{"formula": "monoclinic C8H20ClCrNO3", "sg": "C2, no. 5", "xc": "r²SCAN+rVV10", "Bader partial charge averaged over N sites [e]": -1.00, "Bader partial charge averaged over H sites [e]": 0.05, "Bader partial charge averaged over Cr sites [e]": 2.08, "Bader partial charge averaged over C sites [e]": 0.11, "Bader partial charge averaged over O sites [e]": -0.81, "Bader partial charge averaged over Cl sites [e]": -0.55}
{"formula": "triclinic CsC4O3N2H4I", "sg": "P-1, no. 2", "xc": "DFT (r2SCAN)", "Cs 5p electron count per atom (filled states)": 6.0, "band center ε_5p − E_VBM of occupied Cs states [eV]": -6.97, "C 2p electron count per atom (filled states)": 2.1, "band center ε_2p − E_VBM of occupied C states [eV]": -6.82, "O 2p electron count per atom (filled states)": 4.6, "band center ε_2p − E_VBM of occupied O states [eV]": -4.13}
{"formula": "monoclinic C3H5CuIN3S", "sg": "P2_1/c, no. 14", "xc": "r²SCAN+rVV10", "V/N [Å³ per atom]": 13.1, "experimental value": "volume = 13.71 Å³/atom (293 K, diffraction)"}
{"formula": "tetragonal CaLa4N4", "sg": "I4/m, no. 87", "xc": "DFT (r2SCAN)", "L*": 55, "redness (a*)": -4, "CIELAB b*": -10, "C*": 11}
{"formula": "monoclinic Sr2CdIrO6", "sg": "P2_1/c, no. 14", "xc": "DFT (r2SCAN)", "effective mass of holes at 6° to the ab-plane normal [m₀]": 2.2, "m*_h,b [m₀]": 3.5, "effective mass of holes at 6° to the a-axis [m₀]": 4.3}
{"formula": "NiZnSn", "sg": "P4/nmm", "xc": "DFT (r2SCAN)", "average interband ε₂ between 800 and 2500 nm": 23}
{"formula": "orthorhombic Zr2NbRu3", "sg": "Cmmm, no. 65", "xc": "DFT (r2SCAN)", "ε″ (interband, 0.5 eV)": 62, "ε″ (interband, 0.75 eV)": 44, "ε″ (interband, 1 eV)": 30, "ε″ (interband, 1.25 eV)": 26, "ε″ (interband, 1.5 eV)": 24, "ε″ (interband, 2 eV)": 25}
{"formula": "orthorhombic ordered Hf0.5Zr0.5Pd", "sg": "Amm2, no. 38", "xc": "DFT (r2SCAN)", "ρλ along the worst axis [×10⁻¹⁶ Ω m²]": 20.5}
{"formula": "PtO(PO4)", "sg": "C2/c", "xc": "DFT (r2SCAN)", "Pt 5d electron count per atom (filled states)": 7.3, "platinum 5d band centre (filled states only, Fermi level at zero) [eV]": -4.51, "P 3p electron count per atom (filled states)": 1.1, "phosphorus 3p band centre (filled states only, Fermi level at zero) [eV]": -5.79, "O 2p electron count per atom (filled states)": 4.9, "oxygen 2p band centre (filled states only, Fermi level at zero) [eV]": -3.55}
{"formula": "Sr2TiPt4Sn3", "sg": "P-4m2", "xc": "DFT (r2SCAN)", "formation energy from the elements [eV atom⁻¹]": -0.84}
{"formula": "tetragonal Zr2Ti5Ni2Al", "sg": "P4/mbm, no. 127", "xc": "DFT (r2SCAN)", "Zr 4d electron count per atom (filled states)": 3.1, "zirconium 4d band centre (filled states only, Fermi level at zero) [eV]": -1.44, "Ti 3d electron count per atom (filled states)": 2.9, "titanium 3d band centre (filled states only, Fermi level at zero) [eV]": -1.59, "Ni 3d electron count per atom (filled states)": 8.7, "nickel 3d band centre (filled states only, Fermi level at zero) [eV]": -2.99}
{"formula": "MnNiP2", "sg": "Pmc21", "xc": "DFT (r2SCAN)", "stiffness matrix element C11 [GPa]": 158, "stiffness matrix element C12 [GPa]": 18.8, "stiffness matrix element C13 [GPa]": 36.7, "stiffness matrix element C22 [GPa]": 204, "stiffness matrix element C23 [GPa]": 56.5, "stiffness matrix element C33 [GPa]": 282}
{"formula": "tetragonal Cs2ReBrCl5", "sg": "I4mm, no. 107", "xc": "r²SCAN+rVV10", "electron DOS effective mass [m₀]": 3.9, "conduction band effective density of states N_c at 300 K [cm⁻³]": 2e+20, "energy of the next same-spin conduction band above the lowest conduction band [eV]": 0.04, "effective mass of a hole (m*_h) [m₀]": 3.8, "density of states effective mass of holes [m₀]": 4.6, "valence band effective density of states N_v at 300 K [cm⁻³]": 2.5e+20}
{"formula": "rhombohedral Bi2Ge3S6", "sg": "R3m, no. 160", "xc": "r²SCAN+rVV10", "DOS at the Fermi level [per eV per atom]": 0.16}
{"formula": "GdMn12", "sg": "Imm2", "xc": "DFT (r2SCAN)", "relative change in magnetic moment per unit volumetric strain, (dM/M)/(dV/V)": 0.62, "B [GPa]": 65.5}
{"formula": "triclinic Li6Nb2O7", "sg": "P-1, no. 2", "xc": "DFT (r2SCAN)", "electron effective mass along a direction 25° from [001] [m₀]": 0.72, "conduction-band effective mass 39° off the ac-plane normal [m₀]": 1.3, "electron mass 28° off the a-axis [m₀]": 1.6}